Calculated properties

crystal  space group  case  theory  remark  result  experimental value
β-TaNO  -  -  HSE06  -  calculated band gap 3.10 eV  band gap = 2.29 eV
SnCdSSe  -  sheet, -1.6% biaxial strain in its plane  PBEsol  -  mean distance to the nearest neighbour 2.566 Å; height between the outermost atoms 2.739 Å; shortest distance from Cd to its first shell of neighbours 2.501 Å; longest distance from Cd to its first shell of neighbours 2.601 Å  -
tetragonal Al2GaInN4  P-4m2, no. 115  -  PBE  doubtful  formation energy -0.71 eV/atom  -
monoclinic Ni2GeSi  P21, no. 4  -  PBE  -  density of states within about 0.2 eV of the Fermi level 0.391 states/eV per atom  -
NiCo3Si8  Cmmm  -  PBE  -  calculated band gap 0.00 eV  -
Ga  Cmce  +2% uniaxial strain along [010]  PW91  -  density of states within about 0.2 eV of the Fermi level 0.209 states/eV per atom; mean Fermi velocity 7.927 10⁵ m/s  -
CsTlTiBr6  P3m1  -  r2SCAN  -  calculated band gap 1.81 eV  -
Cu4PbP10  R3m  -  MS2  -  calculated smallest direct gap 1.094 eV  -
trigonal SnGe2Si5  P3m1, no. 156  (0001) in-plane biaxial strain of -1.6%  r2SCAN  -  lattice constant a 3.902 Å; lattice constant c 13.21 Å; density 3.856 g/cm³; mean distance to the nearest neighbour 2.397 Å; shortest distance from Ge to its first shell of neighbours 2.393 Å; longest distance from Ge to its first shell of neighbours 2.525 Å  -
rhombohedral FeBiO3  -  -  PBE  -  lattice constant a 5.619 Å; lattice constant c 14.01 Å; density 8.135 g/cm³; mean distance to the nearest neighbour 2.026 Å; shortest distance from O to its first shell of neighbours 1.955 Å; longest distance from O to its first shell of neighbours 2.489 Å  a = 5.579, c = 13.869 Å (rhombohedrally distorted perovskite, hexagonal setting, X-ray diffraction), density = 8.33 g/cm³ (rhombohedral R3c, powder, X-ray density, XRD Rietveld)
ZrNb3Si4  Pmm2  -  RPBE  doubtful: it includes the strain energy of another functional's geometry  formation energy -0.35 eV/atom  -
In2Ga3Sb2As3  Imm2  -  PBE  -  volume 28.6 Å³/atom  -
coloradoite (HgTe)  -  -  vdW-DF-cx  -  calculated band gap 0.00 eV  band gap = 0.0 eV (zincblende, 298 K, zero-gap, direct)
orthorhombic Bi2Li2Se3S  Imm2, no. 44  -  PBE  -  volume 24.1 Å³/atom  -
FeSe  -  2D form, biaxial strain ε∥ = +3%  PBEsol  doubtful  density of states within about 0.2 eV of the Fermi level 0.622 states/eV per atom  -
orthorhombic CuPt3  Pmmm, no. 47  +2.4% uniaxial deformation along [001]  MEAM (force field)  -  energy relative to the unstrained cell 3.175 meV/atom; uniaxial stress, positive in tension 2.859 GPa  -
tetragonal Cr2ZnO4  I41/amd, no. 141  -  PBEsol  -  volume 10.1 Å³/atom  Cr2ZnO4 (Fd-3m): volume = 10.32 Å³/atom (298 K, diffraction)
trigonal WHfN2  P-3m1, no. 164  -  PBE  -  volume 11.0 Å³/atom  -
IrNiSi2  Pmn21  -  PET-OMat-S (machine-learned potential)  -  lowest optical phonon at the zone centre (negative if imaginary) 94.38 cm⁻¹  -
Pt3NiGeSi3  Pm  +1% uniaxial strain along [001]  LDA  -  density of states within about 0.2 eV of the Fermi level 0.298 states/eV per atom  -
MoTe2  -  2D form, biaxial strain ε∥ = +0.5%  HSE06  -  calculated band gap 1.69 eV  -
rhombohedral TiZrN2  R-3m, no. 166  (0001)-plane biaxial strain: +3%, cell clamped out of plane  r2SCAN  -  density of states within about 0.2 eV of the Fermi level 0.377 states/eV per atom  -
cubic TaSi2  Fm-3m, no. 225  -  PW91  doubtful  density of states within about 0.2 eV of the Fermi level 0.789 states/eV per atom; mean Fermi velocity 5.438 10⁵ m/s  -
rhombohedral W2CdMgO6  R3, no. 146  -  PET-MAD-S 1.6 (machine-learned potential)  -  volume 11.3 Å³/atom  -
8H-SiC  -  (0001) in-plane biaxial strain of +0.75%  CHGNet 0.3.0 (machine-learned potential)  -  volume 10.6 Å³/atom  unstrained SiC (8-layer polytype, P63mc): volume = 10.34 Å³/atom (diffraction)
orthorhombic Al2YLuO6  Imm2, no. 44  -  PBEsol  without LO-TO splitting  highest zone-center phonon frequency 755 cm-1  -
AlB2-type TiB2  P6/mmm, no. 191  -  PBEsol  -  formation energy -1.13 eV/atom  formation enthalpy = -292.6 kJ/mol (298 K)
tetragonal ZnHg6S7  I-4m2, no. 119  -  WC  -  calculated band gap 0.00 eV  -
monoclinic Al3Ga3In2N8  Pm, no. 6  -  mBJ  -  calculated smallest direct gap 1.935 eV  -
AgTlSe2  I41/amd  -  PBEsol  -  density 8.629 g/cm³; mean distance to the nearest neighbour 2.724 Å; lattice constant a 5.650 Å; lattice constant c 11.34 Å; shortest distance from Ag to another atom 2.689 Å  -
orthorhombic GaNi2Y4Tb2  Immm, no. 71  -  PBE  -  lattice constant a 9.292 Å; lattice constant b 9.628 Å; lattice constant c 9.975 Å  -
L12 FePd3  -  -  r2SCAN  -  density of states within about 0.2 eV of the Fermi level 0.607 states/eV per atom; mean Fermi velocity 3.644 10⁵ m/s; spin polarisation near the Fermi level -51.32 %; largest spin moment on one atom 3.515 μB  ordered moment = 2.73 μB (Cu3Au type, for Fe, 300 K, neutron diffraction and magnetization)